Simulation summary

compound & symmetry & case & functional & remark & result & measured \\
\hline
ε-InNi & P6/mmm, hexagonal & - & phonons alone in PBEsol, at 300 K & - & electron λ_mfp(300 K) 16.7 nm & - \\
thoreaulite (Ta₂SnO₆) & - & gap: G0W0, wavelength: 589, thickness: 500 & G₀W₀@r²SCAN & - & calculated G₀W₀ quasiparticle gap to which the spectrum is aligned 3.71 eV & - \\
LiIrO3 & R3c & - & DFT (PBEsol) & - & formation energy per atom -1.22 eV/atom & - \\
K₃Bi (tripotassium bismuthide) & P6₃/mmc, hexagonal & temperature: 300 & PET-OMAD, anharmonic (SCPH) (on a structure that the potential relaxed and DFT didn't) & - & lowest static phonon frequency in the supercell at 300 K (SCPH, machine-learned potential) 10 cm-1; static-limit frequency of the lowest-lying mode that doubles the unit cell, from SCPH at 300 K with a machine-learned force field 17 cm-1; σ^A(300 K) from SCPH using an ML potential 0.36; MLIP-based SCPH lattice vibrational free energy at 300 K -89.2 meV/atom; lowest temperature of dynamical stability from SCPH with an MLIP 0.0 K & - \\
Pt₅Pd₃P & Cmcm, orthorhombic & - & r²SCAN, from the optical spectrum & - & intraband plasma energy ħω_p 3.27 eV & - \\
KMnTe2 & I-4m2 & - & DFT (r2SCAN) & - & D_calc 4.31 g/cm^3; decomposition energy (negative if stable) 127 meV/atom; energy of cohesion 2.90 eV/atom; N(EF) 0.38 per eV per atom & - \\
Zn₃SiAs₂Se₂ & P4̄m2, tetragonal & - & DFT (r2SCAN) & - & effective mass of electrons 0.15 mₑ & - \\
AlPtIrLi & F4̄3m, cubic & - & DFT (r2SCAN) & - & D_calc 13.59 g/cm^3; energy of cohesion 5.34 eV/atom; N(EF) 0.228 per eV per atom & - \\
H₂OF₃ & P2, monoclinic & - & r²SCAN+rVV10 & - & mean atomic volume 11.1 Å^3/atom & - \\
SnAuAs & P2₁3, cubic & - & r²SCAN+rVV10 & - & formation energy per atom -0.11 eV/atom & - \\
CaZnSe₄C₄N₄ & P1, triclinic & - & DFT (r2SCAN) & - & D_calc 2.56 g/cm^3; decomposition energy (negative if stable) 376 meV/atom; energy of cohesion 4.60 eV/atom & - \\
Hg₂K & Imma, orthorhombic & - & r²SCAN, from the optical spectrum & - & intraband plasma energy ħω_p 4.23 eV & - \\
Mn₂SbBr & R3̄m, rhombohedral & - & r²SCAN+rVV10 & - & formation energy per atom -0.33 eV/atom & - \\
Rb2RhH5 & P4/mmm & - & DFT (r2SCAN) & - & total magnetic moment per atom 0.00 μ_B/atom & - \\
AuPbBi & I4mm & - & DFT (r2SCAN) & - & total magnetic moment per atom 0.00 μ_B/atom & - \\
CuSm₂CsSe₄ & Cmcm, orthorhombic & - & hybrid DFT (HSE06) & 4f levels left out & calculated band gap 1.69 eV & - \\
BiNiZr & F4̄3m, cubic & - & anisotropic Eliashberg theory in r²SCAN & - & anisotropic Migdal–Eliashberg critical temperature Tc calculated with r²SCAN 2.5 K & - \\
YAgCs₂Cl₆ & Fm3̄m, cubic & - & r²SCAN+rVV10 & - & lowest zone-centre optical mode frequency 21 cm-1; highest optical phonon frequency for q → 0 including the nonanalytic term 311 cm-1 & - \\
TaO₂(OH)·H₂O & Pc, monoclinic & - & r²SCAN+rVV10 & - & formation energy per atom -1.93 eV/atom & - \\
Pb₂SeBr₂ & Pnma, orthorhombic & - & r²SCAN+rVV10 & - & formation energy per atom -0.90 eV/atom & - \\
AuCdSeCl & C2/m, monoclinic & - & r²SCAN+rVV10 & - & D_calc 7.26 g/cm^3; decomposition energy (negative if stable) 138 meV/atom; energy of cohesion 2.89 eV/atom & - \\
CuAl3 & P4/mmm & - & r²SCAN+rVV10 & - & calculated band gap 0.00 eV & - \\
La2Cu & C2/m & - & linear response in PBEsol & - & total EPC strength 1.10 & - \\
NbTe4 & P4/mcc & - & optB86b-vdW & - & formation energy per atom -0.32 eV/atom & - \\
Li2Cu & I4/mmm & - & DFT (r2SCAN) & - & calculated band gap 0.00 eV & - \\
Mn2Fe2BeB4 & Immm & - & DFT (r2SCAN) & - & D_calc 5.88 g/cm^3; energy of cohesion 5.22 eV/atom; N(EF) 0.281 per eV per atom & - \\
Ca₂BrF₂ & P4/nmm, tetragonal & - & HSE06+D3 & - & mean atomic volume 19.9 Å^3/atom & - \\
InBr (indium monobromide) & Cmcm, orthorhombic & - & r²SCAN+rVV10 & - & highest hole effective mass in any crystal direction 1.01 mₑ; splitting between the top two valence bands at the VBM 1.68 eV; minimum energy separation to the next conduction band for states near the CBM 1.27 eV; smallest separation ΔE_min to the next band for near-edge hole states 1.46 eV & - \\
BiNbO₄ (bismuth orthoniobate) & C2/c, monoclinic & - & hybrid DFT (HSE06) & - & calculated Eg (direct) 3.75 eV & BiNbO4 (P-1): band gap 3.36 eV (powder, diffuse reflectance) \\
FeTc₂Ge & Fm3̄m, cubic & - & DFT (PBE) & - & formation energy per atom -0.07 eV/atom & - \\
CoF₃ (cobaltic fluoride) & C2/c, monoclinic & - & r²SCAN+U & - & total magnetic moment per atom 0.00 μ_B/atom & - \\
AgRhTi₄ & P4/mmm, tetragonal & - & DFT (r2SCAN) & - & total magnetic moment per atom 0.00 μ_B/atom & - \\